Computed values

## cubic dimagnesium silicide
GW (G0W0 from PBE) results
calculated smallest direct gap: 2.440 eV
measured: smallest direct gap 2.17 eV (roughly, at 77 K, by reflectivity)

## C2 Hf1 Ta1 in P4/mmm, tetragonal
DFT (LDA) results
lowest optical phonon at the zone centre (negative if imaginary): 165.5 cm⁻¹

## B6 Mo2 Ta1 in R-3m, rhombohedral
rSCAN results
energy of formation: -0.4 eV/atom

## Cu2 Ge1 Li1 in Fm-3m, cubic
DFT (PBEsol) results
remark: without LO-TO splitting
top optical phonon: 410 cm-1

## germanium, under an applied pressure of 2 GPa
DFT (PBE) results
calculated band gap: 0.2 eV

## PbZnS2 in P-4m2
DFT (PBEsol) results
energy of formation: -0.5 eV/atom

## B2 AuZn in Pm-3m, cubic, under uniaxial strain of +1% in the [111] direction
DFT (PBEsol) results
volume: 15 Å³/atom
measured: unstrained AuZn (Pm-3m): volume 15.58 Å³/atom (diffraction)

## B2 cobalt monoaluminide, under biaxial strain of +1.5% in the (111) plane
DFT (PBEsol) results
lattice constant a: 2.845 Å
density: 6.197 g/cm³
mean distance to the nearest neighbour: 2.429 Å
shortest distance from Co to its first shell of neighbours: 2.429 Å
longest distance from Co to its first shell of neighbours: 2.475 Å
strain normal to the (111) plane: -0.632 %
measured: unstrained CoAl (β, Pm-3m): a = 2.854 Å; unstrained CoAl (B2, Pm-3m): density 6.14 g/cm³ (from lattice parameters)

## Al1 Nb1 Rh2 in P4/mmm, tetragonal
DFT (LDA) results
density of states within about 0.2 eV of the Fermi level: 0.537 states/eV per atom
mean Fermi velocity: 5.723 10⁵ m/s

## AuY in Pm-3m, on the lattice of MgY
PET-OMat-S (machine-learned potential) results
remark: without LO-TO splitting
top optical phonon: 34 cm-1

## half-Heusler YNiSb, under an applied pressure of 1.5 GPa
LDA (VWN) results
calculated smallest direct gap: 1.291 eV

## carbon in R-3m, rhombohedral, under an applied pressure of 4 GPa
rev-vdW-DF2 results
remark: doubtful: the cell's symmetry or starting geometry may have kept it from a lower structure
elastic constant C44: -293.9 GPa

## hcp yttrium in P6_3/mmc, hexagonal, +1.5% (0001) biaxial strain, out-of-plane dimension fixed
PET-OMat-S (machine-learned potential) results
lowest optical phonon at the zone centre (negative if imaginary): 80.76 cm⁻¹

## c-boron nitride, under biaxial strain of -0.5% in the (111) plane
DFT (PBE) results
calculated band gap: 4.5 eV
measured: unstrained BN (cubic, F-43m): band gap 6.0 eV (uncertainty 0.5 eV, X-ray emission spectra)

## purple plague (AuAl2)
DFT (r2SCAN) results
density of states within about 0.2 eV of the Fermi level: 0.293 states/eV per atom
mean Fermi velocity: 11.23 10⁵ m/s
Drude plasma energy (mean over directions): 7.753 eV
resistivity times mean free path, ρλ (mean over directions): 10.10 10⁻¹⁶ Ω m²

## AlB2-type TaB2 in P6/mmm
LDA (VWN) results
density of states within about 0.2 eV of the Fermi level: 0.319 states/eV per atom
mean Fermi velocity: 8.983 10⁵ m/s